Formula, Symmetry, System, experimental value, Method, Remark, Calculated band gap Eg [eV]
monoclinic Be8Si8Sb15Se, "C2, no. 5", -, -, HSEsol, -, 0.00
orthorhombic LaLuO3, -, -, optical gap = 5.6 eV (perovskite), DFT-HSE06, -, 6.36
tetragonal ZnBeTe2, "P-4m2, no. 115", -, -, G0W0 with spin-orbit coupling, -, 2.65
chalcopyrite MgSiAs2, "I-42d, no. 122", -, band gap = 1.83 eV, HSE06+D3, -, 1.68
trigonal Li3LaAs2, "P-3m1, no. 164", -, -, HSE06+D3, -, 0.70
hexagonal Ca5Al5Bi, "P-6m2, no. 187", -, -, HSE06 with spin-orbit coupling, -, 0.00
tetragonal CuAlSiTe4, "I-4, no. 82", -, -, HSE06+D3, -, 1.38
orthorhombic Sr3Sn2O7, "Cmcm, no. 63", -, -, DD-r2SCANH with spin-orbit coupling, -, 5.42
alpha-Bi2O3, "P21/c, no. 14", -, band gap = 2.8 eV (approximate), DFT-HSE06, -, 3.26
monoclinic In2Ga4O9, "C2/m, no. 12", -, -, evGW0, -, 4.46
Ho3TaO7, C2221, -, -, DFT-r2SCAN, 4f levels left out, 4.02
CdAlSbTe, R3m, -, -, DFT-HSE06, -, 1.68
tetragonal BaMgBiF, "P4/nmm, no. 129", -, "band gap = 0.9 eV (LaOAgS-type (1111) tetragonal, powder, diffuse reflectance)", r2SCAN+rVV10, -, 1.35
trigonal SnTe2, "P-3m1, no. 164", -, -, rev-vdW-DF2, -, 0.00
monoclinic Cd2Sn3O8, "C2/m, no. 12", -, -, evGW0, -, 3.48
freieslebenite AgPbSbS3, -, -, band gap = 1.5 eV (freieslebenite), DFT-HSE06, -, 1.89
K2Te3, Pnma, -, -, DFT-HSE06, -, 1.26
monoclinic Mg3Al2N4, "C2/c, no. 15", -, -, DFT-HSE06, -, 4.13
orthorhombic Ag7Cr8Hf8SnS32, "Fmm2, no. 42", -, -, DFT-HSE06, -, 0.00
orthorhombic Zn2GeO4, "Pnma, no. 62", -, Zn2GeO4 (R-3): band gap = 4.68 eV, DFT-HSE06, -, 4.04
GdBiTe3, R3m, -, -, HSE06+D3, -, 1.18
rhombohedral RbAg4Sb2, "R-3m, no. 166", no spin, -, DFT-r2SCAN, -, 0.00
1T-TiTe2, -, -, "band gap = 0 eV (metallic, no gap)", vdW-DF-cx, -, 0.00
monoclinic Mo2Pd3, "C2/m, no. 12", -, -, DFT-r2SCAN, -, 0.00
tetragonal FeCd3Zn4Sn8Sb16, "I-4, no. 82", -, -, DFT-HSE06, -, 0.55
ZnAlSbTe, R3m, -, -, HSE06+D3, -, 2.16
monoclinic ZrWO5, "C2/c, no. 15", -, -, DD-r2SCANH with spin-orbit coupling, -, 5.52
trigonal Tl4P2O7, "P-3m1, no. 164", -, -, DFT-HSE06, -, 3.47
monoclinic HfNb5C4, "C2/m, no. 12", -, -, DFT-r2SCAN, -, 0.00
orthorhombic HfSn2O6, "Pbcn, no. 60", -, -, DFT-HSE06, -, 4.26
monoclinic TaReO6, "P21/m, no. 11", -, -, r2SCAN+rVV10, -, 1.34
hexagonal GdScO3, "P63cm, no. 185", -, -, DFT-HSE06, -, 4.82